1. PtZrSe4, freestanding sheet: r2SCAN computed direct band gap 0.792 eV
2. ordered In0.5Al0.5N (space group Pmn21, no. 31): PBE computed direct band gap 0.982 eV [experiment: In0.5Al0.5N (alloy, wurtzite, P63mc): optical gap 2.56 eV (film, sputtered on sapphire, degenerate n-type 10^20-10^21 cm-3, Burstein-Moss shifted)]
3. InGa2P3 (space group C2221, no. 20): HSE06@PBE computed direct band gap 2.104 eV
4. Mg3Zn3W2N8 (space group Pm, no. 6): HSE06@PBE computed direct band gap 4.537 eV
5. Mg2CrSeO8 (space group Amm2, no. 38), on the lattice of Mg2CrMoO8: PBEsol computed direct band gap 2.558 eV
6. ordered W0.75Mo0.25S2 (space group Imm2, no. 44), -1% biaxial strain in the (010) plane: PBE computed direct band gap 1.526 eV [experiment: W0.75Mo0.25S2 (alloy, P63/mmc): optical gap 1.9 eV (1 layer, reflectance contrast at room temperature)]
7. ZrHf2TiS8 (space group C222, no. 21): HSE06 computed direct band gap 0.909 eV
8. Ge2As2Te5 (space group P-3m1), +2.4% biaxial strain in the (0001) plane, other dimensions held: HSEsol computed direct band gap 0.679 eV
9. Mg5ZnO6 (space group P-3m1, no. 164): GW (G0W0@PBE) computed direct band gap 6.051 eV
10. CdSnO2 (space group P4/nmm): HSEsol computed direct band gap 1.935 eV
11. ordered Cd0.5Zn0.5O (space group R3m, no. 160), +1.5% biaxial strain in the (10-10) plane: PBE (remark: doubtful: the gap is so narrow that the bands may be crossed or inverted) computed direct band gap 0.037 eV
12. tantalum pentachloride (space group P21/c, no. 14): HSE06 computed direct band gap 3.956 eV
13. Ba3SrO4 (space group Pm-3m), +0.75% shear strain between [110] and [001]: RPBE computed direct band gap 2.473 eV
14. silicon dioxide (space group Fd-3m, no. 227), +1% biaxial strain in the (110) plane: PW91 computed direct band gap 5.575 eV [experiment: unstrained SiO2 (P42/mnm): optical gap 8.75 eV (single crystal, 290 K, optical absorption threshold)]
15. HfSnC2O8 (space group I-4m2, no. 119), at 1.5 GPa: revPBE computed direct band gap 3.154 eV
16. Cs2SnGeBr3Cl3 (space group Pmmm, no. 47): HSE06 computed direct band gap 0.447 eV